crystal & symmetry & case & method & remark & result & experimental value \\
\hline
KLuS2 & R-3m, no. 166 & - & r2SCAN meta-GGA & - & a-axis lattice constant 3.952 angstrom; unit cell dimension c 21.91 angstrom; D_calc 4.678 g/cm3; mean NN distance 2.821 angstrom; minimum distance from K to its nearest neighbors 3.167 angstrom; d_max from K to its first coordination shell 3.167 angstrom & a = 3.947 Å \\
Ru2Ni & C2/m, no. 12 & - & GGA-PBE & doubtful: it includes the strain energy of another functional's geometry & enthalpy of formation 0.11 eV/atom & - \\
cubic WO3 & - & +3% biaxial strain in the (001) plane & GGA-PBE & - & strain energy Es 45.56 meV per atom; average in-plane stress (σxx + σyy)/2 (tensile > 0) 16.14 GPa & - \\
double perovskite Cs2AgInF6 & - & +3% uniaxial strain along [001] & GGA-PBEsol & doubtful & direction-averaged hole mass mh (harmonic mean) 1.777 m_e & - \\
CdZnSSe & P3m1, no. 156 & -2% biaxial strain in the (0001) plane & GGA-PBEsol & - & atomic volume 22.9 Å³ per atom & - \\
LiBiZr2O6 & P4/mmm & - & r2SCAN meta-GGA & - & enthalpy of formation -2.62 eV/atom & - \\
InS & - & sheet & HSE06+D3(BJ)-ATM & - & EA 4.14 eV & - \\
MoNiSi2 & P4/mmm, no. 123 & - & MACE-MPA-0 (machine-learned potential) & - & compression modulus 252 GPa & - \\
MnFeAlSb & P21, no. 4 & -3% uniaxial strain along [001] & GGA-PBE & - & calculated band gap 0.00 eV & - \\
Li2PtGa & F-43m, no. 216 & - & GGA-PBE & - & near-Fermi-level density of states (DOS, window half-width ≈ 0.2 eV) 0.345 states/eV per atom; mean Fermi speed 8.503 10⁵ m/s & - \\
K2SnGeCl6 & Pm & +1.5% biaxial strain in the (100) plane & LAK & - & atomic volume 30.4 Å³ per atom & - \\
Cs2RbTaS8 & I-42m, no. 121 & - & DFT-LDA & without LO-TO splitting & ω_max(Γ) 523 cm⁻¹ & - \\